Calculated properties

Calculations on chalcopyrite TlCuSe2 with r²SCAN-L yield an E_f of -0.3 eV atom⁻¹. In the lab, it shows a formation enthalpy of -97.22 kJ/mol, or -0.2519 eV/atom (298 K, EMF with liquid electrolyte). With MS2, we obtain for InSb2S4Cl [C2/m] an E_f of -0.5 eV atom⁻¹. With hybrid DFT (HSE06), we obtain for KCl an E_f of -2.1 eV atom⁻¹. Measurements on KCl (Fm-3m) find a formation enthalpy of -436.7 kJ/mol, or -2.263 eV/atom (sylvite, 298 K). Calculations on monoclinic GaTe [C2/m] with PET-MAD (a learned potential that was trained on r²SCAN), at its own relaxed structure and not DFT's yield an E_f of -0.5 eV atom⁻¹. Measurements on it find a formation enthalpy of -78.8 kJ/mol (298 K, calorimetry).